Computed values

With r²SCAN, we obtain for SrThTa2O8 in P2 a calculated electronic band gap of 4.5 eV.
Experiment gives InBi (P4/nmm) a volume of 29.88 Å³/atom (diffraction). Calculations on InBi in P-6m2 with r²SCAN+rVV10 yield a volume per atom of 30 Å³/atom.
Calculations on Sc4Se3S in Cmmm with r²SCAN+rVV10 yield a total magnetic moment per atom of 0.0 μB/atom.
Calculations on BiRh3O6 in C2/m with r²SCAN yield a volume per atom of 13 Å³/atom.
With PBEsol, at 300 K with vibrations, we obtain for MgRh2TiO6 in R3 a finite-temperature volume V at 300 K (DFT-PBEsol, vibrations included) of 10.34 Å³/atom.
With GGA-PBEsol, we obtain for CoNi2Si6(001) surface in C2/c (spin-paired calculation) an E_surf of 1.4 J/m2.
Calculations on Li2BeCl4 in Pnma with r²SCAN yield an elastic shear modulus of 16 GPa and an elastic modulus (E) of 40 GPa.
Calculations on Cs6MnFeO6 in P21 with r²SCAN+U yield a volumetric mass density of 5.04 g cm⁻³.
With r²SCAN+U, we obtain for SrYMgFeO6 in Pc a bulk modulus K of 150 GPa.
With Boltzmann equation in PET-MAD, on a structure that the potential relaxed and DFT didn't, we obtain for CaMgBeSb2 in P3m1 (temperature: 300, grain: 50) a mean phonon thermal conductivity κph at 300 K and 50 nm grain size from the Boltzmann transport equation with a machine-learned interatomic potential of 1.82 W/(m K).
Calculations on SrTm5MgS8 in Immm with r²SCAN yield a ΔR between polarizations at 555 nm of 5 points.
Calculations on Ag2ZnSiTe4 in I-4 with r²SCAN yield an energy relative to competing phases of -7 meV atom⁻¹.